Computed values

DFT (r2SCAN) run on chromium(II) orthosilicate (Fddd, #70), neutral v(Cr) defect finished: change in total supercell magnetisation on introducing a vacancy = 4 μ_B
DFT (r2SCAN) run on (11-20)-oriented LaPd5 surface (P6/mmm, #191) finished: surface energy per unit area = 1.41 J/m^2
r2SCAN+rVV10 run on orthorhombic CrVO4 (Cmcm) finished: shear modulus = 64 GPa, elastic modulus (E) = 160 GPa
DFT (r2SCAN) run on NiPt8 (I4/mmm, #139) finished: formation energy = -0.05 eV/atom
r2SCAN+U run on (001)-oriented Fe7InO32P8 surface (P1, #1) finished: surface energy per unit area = 0.62 J/m^2
DFT (r2SCAN) run on V5Ge2B (I4/mcm) finished: K_0 = 202 GPa
hybrid DFT (HSE06) run on ordered In0.25Ga0.75N (Pmn2_1, #31) finished: calculated E_gap = 2.39 eV; vs observed: In0.25Ga0.75N (alloy, wurtzite, P63mc): band gap = 2.71 eV (film, spectroscopic ellipsometry)
DFT (r2SCAN) run on (210)-oriented NbRhSi surface (Pnma, #62) finished: surface energy per unit area = 2.42 J/m^2
DFT (r2SCAN) run on (0001)-oriented Ag3Mg4Sn surface (R-3m, #166) (remark: perhaps lowered by a distortion) finished: surface energy per unit area = 0.70 J/m^2
DFT (r2SCAN) run on La3O6Sc (R-3, #148) finished: mass density = 5.61 g cm⁻³, decomposition energy ΔE_d (compound minus competing phases) = 44 meV per atom, crystal binding energy relative to isolated atoms = 7.00 eV/atom
hybrid DFT (HSE06) run on CuCd8Sb15 (P1) finished: calculated E_gap = 0.62 eV
hybrid DFT (HSE06) run on barium pentatitanate (P2_1/c, #14) finished: calculated lowest direct bandgap = 4.38 eV, calculated electronic band gap E_g with SOC included = 4.38 eV, mass density = 4.58 g cm⁻³, decomposition energy ΔE_d (compound minus competing phases) = 5 meV per atom; vs observed: density = 4.58 g/cm³ (monoclinic, calculated from crystal data)
DFT (PBEsol) run on Nb3Cu2 (I4/mmm) finished: K_0 = 178 GPa
a calculation of effective masses (r2SCAN on HSE06's structure, without spin-orbit coupling) run on CBTS (P3_121, #152) finished: separation ΔE between the top valence band and the next lower band at the hole band edge = 0.06 eV
r2SCAN+rVV10 run on (11-1)-oriented monoclinic indium niobate surface finished: surface energy per unit area = 1.20 J/m^2
DFT (r2SCAN) run on magnesium orthotellurate (R-3, #148) finished: shear modulus = 78 GPa, elastic modulus (E) = 198 GPa